DFT-PBEsol run on As1 Ga3 In1 N1 P2 in Pmm2, (001) in-plane biaxial strain of +3% finished: volume = 20 Å³/atom
MACE-MPA-0 (machine-learned potential) run on TaPt5 in C2/m finished: volume = 16 Å³/atom
DFT (r2SCAN) run on TiNiSi4 in R-3m, -1.5% uniaxial strain along [11-20] finished: volume = 15 Å³/atom
r2SCAN+SOC run on Na3BiS4 in I-42m finished: volume = 30 Å³/atom
DFT-PBEsol run on K1 Li1 O6 Ta2 in Fm-3m finished: volume = 12 Å³/atom
PET-OMat-S+D3(BJ) (machine-learned potential) run on Cd6 Mg1 Se6 Te1 in R3m finished: volume = 29 Å³/atom
MACE-MPA-0+D3(BJ) (machine-learned potential) run on Al1 Ga3 Mg2 O8 in Cm finished: volume = 9 Å³/atom
DFT (r2SCAN) run on Al3 Ir1 Pt2 in Cmmm finished: volume = 14 Å³/atom
DFT (LDA) run on Al2 S1 Si1 in I-42d finished: volume = 21 Å³/atom
r2SCAN+D3(BJ) run on S1 Se1 Zr1 in P3m1, (0001) in-plane biaxial strain of +3% finished: volume = 25 Å³/atom
DFT-PBEsol run on moganite (silicon dioxide), (100) in-plane biaxial strain of +1.5% finished: volume = 13 Å³/atom [experiment: unstrained SiO2 (C2/c): volume 12.67 Å³/atom (298 K, diffraction)]
hybrid DFT (HSE06) run on B-type yttria, +2.25% uniaxial deformation along [100] finished: volume = 14 Å³/atom [experiment: unstrained Y2O3 (Ia-3): volume 14.87 Å³/atom (diffraction)]
rVV10 run on GaAlTeS in P3m1 finished: volume = 27 Å³/atom
OFR2 run on C1 Ta1 Zr3 in Pm-3m finished: volume = 19 Å³/atom
DFT-PBEsol run on K2 Pd1 S2 in Cmc2_1 finished: volume = 24 Å³/atom
DFT (r2SCAN) run on O6 Ti3 V1 in R3 finished: volume = 10 Å³/atom